delafossite LaCuO₂ / HSE06 / formation energy per atom -2.43 eV per atom
Ga1 Pt3 in I4/mcm / r²SCAN / formation energy per atom -0.48 eV per atom [expt.: Ga1 Pt3 (Pm-3m): formation enthalpy = -165 kJ/mol (powder, direct synthesis calorimetry at 1373 K)]
Ba3 I2 O5 W1 in Imm2 / r²SCAN / magnetization M 0.00 μ_B/atom
Ge2 P2 S6 in Pc / r²SCAN+rVV10, at 0 K, by one route / spontaneous polarization Ps 45.6 μC/cm2
spinel magnesium orthogermanate / HSE06 / calculated smallest valence-to-conduction band separation at the same k-point 5.25 eV / density 4.39 g/cm3 / energy relative to competing phases -14 meV atom⁻¹ [expt.: density = 4.38 g/cm³ (spinel); Mg2GeO4 (spinel, Fd-3m): optical gap = 5.1 eV (film, spectroscopic ellipsometry)]
Pb2HgBr6 in P-31m / optB86b-vdW / formation energy per atom -0.72 eV per atom
Th2As3S in P4mm / GGA-PBEsol / ρ(300 K) 37.9 micro-ohm cm
Li1 S1 Se6 Si1 Y3 in P2₁ / r²SCAN+rVV10 / static dielectric constant 15.6
B1 K1 N1 in P6̄ / r²SCAN / calculated band gap 0.00 eV
Br2 Ge1 La2 in R3̄m, temperature: 300 / r²SCAN+D4 / maximum over directions of the lattice thermal conductivity (LTC) at 300 K using r²SCAN with a dispersion correction 5.8 W/m-K / r2SCAN BTE phonon thermal conductivity κph in the direction of poorest heat conduction at 300 K 0.64 W/m-K / lattice thermal conductivity anisotropy κ_max/κ_min at 300 K (dispersion-corrected r2SCAN) 9.1 / direction-averaged phonon thermal conductivity of the isotopically pure crystal at 300 K from the Boltzmann transport equation with r2SCAN 4.16 W/m-K / mean relative phonon linewidth at 300 K (dispersion-corrected r2SCAN) 1.1 % / fractional contribution of intermode tunnelling to κph at T = 300 K from the phonon Boltzmann equation in r2SCAN 2 %
Sr3CaTl2N2 in Amm2 / rev-vdW-DF2 / mean atomic volume 24.9 A^3/atom
Ca1 Nb2 O6 Sr1 in Pmn2₁ / r²SCAN / formation energy per atom -3.06 eV per atom
Mg3Ga4S9 in P-3m1 / r²SCAN+rVV10 / magnetization M 0.00 μ_B/atom
Br2 F2 Na1 Sb1 in P1̄ / HSE06, on the structure from r²SCAN, of the electrons alone, at long wavelengths / HSE06 birefringence 0.191 / refractive index from the HSE06 hybrid functional 1.814
Na2 Sb2 Th1 in P3̄m1, start: r²SCAN / GW (G₀W₀@r²SCAN) / calculated band gap 1.18 eV
Cs2 H4 Mg1 in C2/m / DD-r²SCANH with spin-orbit coupling / calculated band gap 6.17 eV
Ba3 H2 O5 Sc2 in I4/mmm / r²SCAN+rVV10 / density 4.90 g/cm3 / cohesive energy 5.58 eV per atom
La4 Pt3 in I4̄3d / GGA-PBEsol / magnetization M 0.00 μ_B/atom
Pt1 S1 Si1 in P2₁3 / HSE06 / formation energy per atom -0.82 eV per atom
C1 V2 Zn1 in R3̄m / r²SCAN / formation energy per atom -0.41 eV per atom
CaAgSb in Pnma / r²SCAN / formation energy per atom -0.80 eV per atom
O2 Rb1 Tl1 in R3̄m, temperature: 300 / self-consistent phonons (a learned potential corrected by PBEsol, on DFT's structure as the potential relaxed it when warm) / lowest static phonon frequency in the supercell at 300 K from SCPH with a PBEsol-corrected machine-learning potential 38 1/cm / static SCPH frequency of the lowest cell-doubling mode at 300 K with a PBEsol-corrected potential 38 1/cm / static frequency of the lowest zone-center optical phonon at 300 K (SCPH, PBEsol-corrected potential) 68 1/cm / lowest static ω_opt(Γ) if that mode is polar (SCPH, 300 K, PBEsol-corrected potential) 68 1/cm / SCPH anharmonicity score at 300 K for the structure relaxed by a PBEsol-corrected machine-learned interatomic potential 0.29 / SCPH volume V at T = 300 K using an interatomic potential corrected to PBEsol 16.88 A^3/atom
Ag1 Ba1 Na1 in P6̄m2 / r²SCAN / mean atomic volume 35.5 A^3/atom
NH4SnF3 in Cm / HSE06+D3 / calculated band gap 4.70 eV
As1 Ba2 F2 Mn2 Sb1 in P4/nmm / r²SCAN, averaged at 300 K / direction-averaged hole mass 0.58 m_e
Br1 Cl1 Zn1 in I2₁2₁2₁ / r²SCAN+rVV10 / magnetization M 0.00 μ_B/atom
Pd2CdGa in P4/mmm / PBEsol with the coupling to phonons / linear specific heat coefficient 4.89 mJ/(mol K²)
Sr2SF2 in P-3m1 / r²SCAN / magnetization M 0.00 μ_B/atom
SnSO4 in P21/m / r²SCAN+rVV10 (remark: without LO-TO splitting) / highest-frequency Γ mode without LO–TO splitting 1133 1/cm
Ga2 Si1 Sr1 in Cmcm / r²SCAN+rVV10 / density 4.93 g/cm3 / energy relative to competing phases 23 meV atom⁻¹ / cohesive energy 3.68 eV per atom / DOS at EF 0.23 per eV per atom
Al1 Au1 Ti1 in P6₃/mmc / r²SCAN+rVV10 / width of the hyperbolic energy window 0.00 eV / chroma C* 5 / CIELAB L* 77 / a* 0.00 / yellowness (b*) 5 / smallest eigenvalue of the plasma frequency tensor 1.78 eV
Na2CdSnS4 in Pc / r²SCAN / density 3.10 g/cm3 / energy relative to competing phases 24 meV atom⁻¹ / cohesive energy 3.24 eV per atom